{"formula": "SrGeO2", "sg": "Pmmn, orthorhombic", "xc": "r2SCAN+rVV10", "theoretical band gap [eV]": 2.17}
{"formula": "MgY3S", "sg": "Pm-3m, cubic", "xc": "GGA-PBEsol", "remark": "without LO-TO splitting", "highest zone-center phonon frequency [cm-1]": 403}
{"formula": "Mg2LaTaO6", "sg": "R-3, rhombohedral", "xc": "GGA-PBEsol", "remark": "doubtful", "hole mass (harmonic mean over directions) [m_e]": 1.682}
{"formula": "MoTi2Al", "sg": "Fm-3m, cubic", "xc": "HSE06", "theoretical band gap [eV]": 0.00}
{"formula": "Pb3CdTe4", "sg": "Pmmm, orthorhombic", "case": "-1% biaxial strain in the (001) plane", "xc": "HSE06", "energy relative to the unstrained cell [meV/atom]": 1.774, "mean in-plane stress, positive in tension [GPa]": -0.882}
{"formula": "CaZn3S4", "sg": "Amm2", "xc": "WC", "theoretical band gap [eV]": 1.80}
{"formula": "TiVGe", "sg": "P4/nmm, tetragonal", "xc": "PET-OMat-S (machine-learned potential)", "remark": "without LO-TO splitting", "highest zone-center phonon frequency [cm-1]": 306}
{"formula": "La2Sc3In2N7", "sg": "R3m, rhombohedral", "xc": "GGA-PBEsol", "formation energy [eV/atom]": -1.12}
{"formula": "PbCdSSe", "sg": "P63mc, hexagonal", "case": "at 1 GPa", "xc": "r2SCAN+rVV10", "lowest optical phonon at the zone centre (negative if imaginary) [cm⁻¹]": 14.30}
{"formula": "In2VAsO8", "sg": "Amm2, orthorhombic", "xc": "PET-OMAD-S (machine-learned potential)", "mean lattice thermal conductivity at 300 K [W/(m K)]": 8.187, "mean lattice thermal conductivity at 300 K with a single isotope of each element [W/(m K)]": 8.193}
{"formula": "1T-PtS2", "case": "+3% biaxial strain in the (10-10) plane, other dimensions held", "xc": "optB88-vdW", "lowest optical phonon at the zone centre (negative if imaginary) [cm⁻¹]": 272.4}
{"formula": "SrTiSb", "sg": "I4/mmm, tetragonal", "case": "+1% biaxial strain in the (110) plane, other dimensions held", "xc": "OFR2", "density of states within about 0.2 eV of the Fermi level [states/eV per atom]": 1.003, "energy relative to the unstrained cell [meV/atom]": 1.569, "mean in-plane stress, positive in tension [GPa]": 1.075}
{"formula": "Hg2Be3S4Se", "sg": "R3m, rhombohedral", "xc": "TPSSh", "theoretical band gap [eV]": 0.17}
{"formula": "NaSr2AcTe2Se2", "sg": "P2/m, monoclinic", "case": "+3% uniaxial strain along [010]", "xc": "LAK", "energy relative to the unstrained cell [meV/atom]": 5.752, "uniaxial stress, positive in tension [GPa]": 1.743}
{"formula": "SrCaIr2Fe2Ge4", "sg": "C222, orthorhombic", "xc": "GGA-PBEsol", "remark": "doubtful: it relaxed to a cell whose proportions differ from the given one's by over 8%", "formation energy [eV/atom]": -0.49}
{"formula": "NiCu4", "sg": "I4/m, tetragonal", "case": "+2.4% biaxial strain in the (001) plane", "xc": "EAM (force field)", "volume [Å³/atom]": 11.9}
{"formula": "Y6Al2O", "sg": "Fm-3m", "xc": "WC", "density of states within about 0.2 eV of the Fermi level [states/eV per atom]": 0.814}
{"formula": "SiF4", "sg": "I-43m", "xc": "PBEsol+D3", "remark": "without LO-TO splitting", "highest zone-center phonon frequency [cm-1]": 962}
{"formula": "Bi2O2S", "sg": "P-3m1", "xc": "r²SCAN", "volume [Å³/atom]": 18.5}
{"formula": "B2Cl3I3", "sg": "P-6", "case": "at 1 GPa", "xc": "HSE06+D3", "theoretical band gap [eV]": 3.51}
{"formula": "HfZr2S2Se2Te2", "sg": "Cm, monoclinic", "case": "+1.2% biaxial strain in the (001) plane", "xc": "HLE17", "density of states within about 0.2 eV of the Fermi level [states/eV per atom]": 0.081}
{"formula": "CoSi", "sg": "P21/c, monoclinic", "xc": "MS1", "density of states within about 0.2 eV of the Fermi level [states/eV per atom]": 0.123}
{"formula": "Hf2MoPt", "sg": "Fm-3m, cubic", "xc": "GGA-PBEsol", "density of states within about 0.2 eV of the Fermi level [states/eV per atom]": 0.351, "mean Fermi velocity [10⁵ m/s]": 4.491, "Drude plasma energy (mean over directions) [eV]": 3.693, "resistivity times mean free path, ρλ (mean over directions) [10⁻¹⁶ Ω m²]": 18.77}
{"formula": "Ta2O5", "sg": "Cmmm, orthorhombic", "case": "+2.4% biaxial strain in the (010) plane", "xc": "HSE06", "theoretical smallest direct gap [eV]": 3.858, "experiment": "unstrained Ta2O5 (Amm2): band gap = 4.0 eV (powder, diffuse reflectance)"}